According to r²SCAN+D3(BJ), TiPtS2Se2 (P3m1) (remark: without LO-TO splitting) has a top zone-centre optical mode of 346 1/cm.
According to r2SCAN, CdSe (cadmium(II) selenide) (P3121, #152) (remark: without LO-TO splitting) has a top zone-centre optical mode of 200 1/cm.
At the MACE-MPA-0 (machine-learned potential) level, ScZr3Sn2 (P-4m2, #115) (remark: without LO-TO splitting) shows a top zone-centre optical mode of 218 1/cm.
According to r²SCAN+D3(BJ), alpha-quartz germanium oxide (remark: without LO-TO splitting) has a top zone-centre optical mode of 943 1/cm. When it is measured, the highest zone-centre phonon is 960 cm⁻¹ (Raman).
At the PBEsol level, BaSr2CdTe4 (P2/m, #10) (remark: without LO-TO splitting) shows a top zone-centre optical mode of 150 1/cm.
According to rVV10, La2SeF2Cl2 (R-3m, #166) (uniaxial strain ε = +2.4% along [1-100]) (remark: without LO-TO splitting) has a top zone-centre optical mode of 309 1/cm.
At the r2SCAN level, MoCo3 (I4/mmm, #139) (lattice fixed to that of MoPt3) (remark: doubtful; without LO-TO splitting) shows a top zone-centre optical mode of 158 1/cm.
According to PBEsol, Na2MgSnTe4 (P2/m, #10) (remark: without LO-TO splitting) has a top zone-centre optical mode of 221 1/cm.
At the r2SCAN level, YNbN2 (P63/mmc, #194) (remark: without LO-TO splitting) shows a top zone-centre optical mode of 672 1/cm.
According to PBEsol, MgHgBe2Te4 (P3m1, #156) (lattice fixed to that of CdHgBe2Te4) (remark: without LO-TO splitting) has a top zone-centre optical mode of 476 1/cm.
According to HSE06, CdPtH6 (R-3, #148) (remark: without LO-TO splitting) has a top zone-centre optical mode of 2205 1/cm.
At the r2SCAN level, Ru6AlSi (P4/mmm, #123) (remark: without LO-TO splitting) shows a top zone-centre optical mode of 295 1/cm.
At the PBEsol level, Ni6GeAs (P4/mmm, #123) (remark: without LO-TO splitting) shows a top zone-centre optical mode of 291 1/cm.
According to rev-vdW-DF2, Li4AuNI2 (Immm, #71) (remark: without LO-TO splitting) has a top zone-centre optical mode of 643 1/cm.
According to PBEsol+SOC, CdPb2SeTe2 (I-4m2) (remark: without LO-TO splitting) has a top zone-centre optical mode of 139 1/cm.
According to SevenNet-l3i5 (machine-learned potential), ScAu2Si2 (I4/mmm) (remark: without LO-TO splitting) has a top zone-centre optical mode of 512 1/cm.
According to PBEsol, Zr2GaC (R3m, #160) (remark: without LO-TO splitting) has a top zone-centre optical mode of 588 1/cm.
At the r²SCAN+D3(BJ) level, VS2 (vanadium(IV) sulfide) (R-3m, #166) (under biaxial strain of -1.6% in the (0001) plane) (remark: without LO-TO splitting) shows a top zone-centre optical mode of 468 1/cm. When unstrained VS2 (P-3m1) is measured, the highest zone-centre phonon is 390 cm⁻¹ (powder, 5 K, far-infrared absorption in a CsI pellet).
According to PET-OMat-S (machine-learned potential), Si3C (C2/m, #12) (under biaxial strain of +0.75% in the (001) plane) (remark: without LO-TO splitting) has a top zone-centre optical mode of 653 1/cm.
According to optPBE-vdW, RbAu (Fm-3m) (remark: without LO-TO splitting) has a top zone-centre optical mode of 68 1/cm.
At the PET-MAD-S 1.6 (machine-learned potential) level, Ge4SeTe3 (Cmmm, #65) (remark: without LO-TO splitting) shows a top zone-centre optical mode of 176 1/cm.
At the PET-MAD-S 1.6+D3(BJ) (machine-learned potential) level, In2Ga6Se7S (P3m1, #156) (under biaxial strain of +1% in the (0001) plane) (remark: without LO-TO splitting) shows a top zone-centre optical mode of 315 1/cm.
According to r2SCAN, CsRbThGeS4 (P2/m, #10) (remark: without LO-TO splitting) has a top zone-centre optical mode of 301 1/cm.
At the PET-OMat-S (machine-learned potential) level, Mo2GaC MAX phase (P63/mmc) (+2% uniaxial strain along [1-100]) (remark: without LO-TO splitting) shows a top zone-centre optical mode of 586 1/cm.
According to HSE06, NbPd4 (I4/m, #87) (under biaxial strain of -1.5% in the (001) plane) (remark: without LO-TO splitting) has a top zone-centre optical mode of 207 1/cm.
At the r2SCAN level, Si (C2/m) (at 2 GPa) (remark: without LO-TO splitting) shows a top zone-centre optical mode of 554 1/cm. Experiment gives Si (diamond, Fd-3m) at ambient pressure a highest zone-centre phonon of 521 cm⁻¹ (Raman scattering).
At the r2SCAN level, zinc-blende beryllium selenide (under biaxial strain of +1% in the (001) plane) (remark: without LO-TO splitting) shows a top zone-centre optical mode of 489 1/cm. As measured, BeSe (F-43m) has a highest zone-centre phonon of 501 cm⁻¹ (film, Raman scattering).
According to PBEsol, Mg2ZnO3 (Immm) (at 8 GPa) (remark: without LO-TO splitting) has a top zone-centre optical mode of 517 1/cm.
At the HSE06 level, ScCuSi (P63/mmc, #194) (under biaxial strain of -0.8% in the (0001) plane) (remark: without LO-TO splitting) shows a top zone-centre optical mode of 362 1/cm.
According to vdW-DF3-opt1, Ag3Ga (Pm-3m) (+1.6% biaxial strain in the (111) plane) (remark: without LO-TO splitting) has a top zone-centre optical mode of 167 1/cm.
At the HSE06 level, L12 MnNi3 ((001) biaxial strain, ε∥ = +1.6%, ε⊥ = 0) (remark: without LO-TO splitting) shows a top zone-centre optical mode of 275 1/cm.
At the HSE06 level, Ba2IrZnO6 (Fm-3m, #225) (at a pressure of 3 GPa) (remark: not the ground state; without LO-TO splitting) shows a top zone-centre optical mode of 788 1/cm.